Simulation summary

1. KPdCrF$_6$ (F$\bar{4}$3m): r2SCAN+U+rVV10 density 3.89 g/cm^3, E$_{hull}$ (compound itself excluded from the hull) 42 meV per atom
2. GeH$_3$AsO$_6$ (Pc): r2SCAN+rVV10 net magnetization 0.00 Bohr magnetons per atom
3. CsCdAs (P6$_3$/mmc): HSE06 calculated bandgap 0.55 eV
4. Ag2BaGeSe4 (I222): HSE06 calculated bandgap 0.92 eV; vs observed: band gap = 1.57 eV (298 K, diffuse reflectance)
5. Hf$_3$Cd (Pm$\bar{3}$n): r²SCAN net magnetization 0.00 Bohr magnetons per atom
6. RbMn$_2$AlO$_6$ (P$\bar{3}$1m): r2SCAN+rVV10 bulk modulus K 75 GPa
7. ReMnGe$_3$ (P$\bar{4}$c2): r²SCAN net magnetization 0.40 Bohr magnetons per atom
8. Be$_3$MnN$_3$ (Cmcm): r²SCAN density 3.89 g/cm^3, E$_{hull}$ (compound itself excluded from the hull) 95 meV per atom, atomisation energy per atom 5.08 eV per atom
9. BaSrSn2N4 (I-4): r²SCAN net magnetization 0.00 Bohr magnetons per atom
10. Sr3LaP3 (C2): r²SCAN density 4.19 g/cm^3, E$_{hull}$ (compound itself excluded from the hull) 7 meV per atom, atomisation energy per atom 4.22 eV per atom
11. LuCr$_2$Ge$_2$ (I4/mmm): r²SCAN net magnetization 0.00 Bohr magnetons per atom
12. RbScF$_4$ (P2$_1$/m): r2SCAN+rVV10 formation enthalpy -3.92 eV per atom
13. Mg$_5$Mn$_2$O$_7$ (I4/mmm), double counting: following, kelvin: 600: PBEsol+DMFT at 600 K percentage of magnetic-ion-derived states at the poorer edge of the DMFT gap E$_g$, reported as 0 if E$_g$ is zero or set by a wide band 0.0 %
14. ordered Na$_{0.2}$Li$_{0.8}$F (I4/m): the Bethe-Salpeter equation (on r2SCAN's bands) E$_b$^BSE (lowest singlet exciton) 2.174 eV, splitting between the lowest singlet and the lowest bright exciton 0.000 meV, total oscillator strength of the first bright excitonic transition 6.91 per nm³, oscillator strength of the first bright exciton along its strongest polarization direction 20.7 per nm³, E(S$_1$) − E(T$_1$) 322.7 meV
15. Ba2SbI (Fd-3m): r2SCAN+rVV10 density 4.80 g/cm^3, atomisation energy per atom 3.84 eV per atom
16. Ba7O2H7Cl3 (R3m): an optimally tuned hybrid with spin-orbit coupling calculated bandgap 2.08 eV
17. LaBe2H7 (Pa-3), substrate: CaF2(111): r²SCAN misfit strain for the best simple lattice match to CaF$_2$(111) 7.4 %, strain ε of the best symmetry-retaining coincidence lattice with CaF$_2$(111) 24.4 %, misfit strain ε on the CaF$_2$(111) substrate (optimal simple match with symmetry preserved) 24.4 %, minimum matching area on CaF$_2$(111) within 2% lattice mismatch 90 Å²
18. CsAgB$_2$Se$_4$ (Ima2): r2SCAN+rVV10 formation enthalpy -0.39 eV per atom
19. CsRb3HgAs2 (P-3m1): HSE06 calculated bandgap 1.13 eV
20. tetragonal KN$_3$: PBEsol calculated bandgap 4.18 eV
21. Zr$_6$Co$_{22}$Al (Fm$\bar{3}$m): r²SCAN net magnetization 1.04 Bohr magnetons per atom
22. NaBi(SO4)2 (C2/m): r²SCAN net magnetization 0.00 Bohr magnetons per atom
23. SrMnCl$_6$ (R3): r2SCAN+U maximum atomic magnetic moment μ$_{max}$ 3.17 μB, magnetization 0.17 T, energy advantage of parallel spin alignment over the best alternative arrangement 0.7 meV per magnetic atom
24. Zr$_6$CoSn$_2$ (P$\bar{6}$2m): r²SCAN net magnetization 0.00 Bohr magnetons per atom
25. Li$_2$SnS$_3$ (C2/m): PBE net magnetization 0.00 Bohr magnetons per atom
26. U$_3$N$_2$Se$_2$ (R$\bar{3}$m): PBE density 11.16 g/cm^3, E$_{hull}$ (compound itself excluded from the hull) 8 meV per atom, atomisation energy per atom 6.27 eV per atom, density of states at the Fermi level 1.61 per eV per atom
27. Sr$_8$Fe$_3$N$_8$ (C2/m): PBE maximum atomic magnetic moment μ$_{max}$ 2.37 μB, magnetization 0.00 T, abs(P(E$_F$)) 0.0 %, energy advantage of parallel spin alignment over the best alternative arrangement -22 meV per magnetic atom
28. TlLu6Sc5O18 (P1): HSE06 calculated E$_{gap}$ with SO coupling 4.66 eV, density 7.94 g/cm^3, E$_{hull}$ (compound itself excluded from the hull) 68 meV per atom
29. HgO2 (Pbca): r2SCAN+rVV10 density 8.87 g/cm^3, E$_{hull}$ (compound itself excluded from the hull) 300 meV per atom, atomisation energy per atom 2.17 eV per atom
30. Li$_4$IrO$_5$ (I4/m): PBE formation enthalpy -1.49 eV per atom
31. CsNaO (R$\bar{3}$m): rev-vdW-DF2 volume per atom 23.4 Å³ per atom
32. Sr$_2$MgSi$_2$O$_7$ (P$\bar{1}$): r²SCAN formation enthalpy -3.19 eV per atom; vs observed: Sr2MgSi2O7 (P-421m): formation enthalpy = -921.74 kcal/mol, or -3.3309 eV/atom (298 K)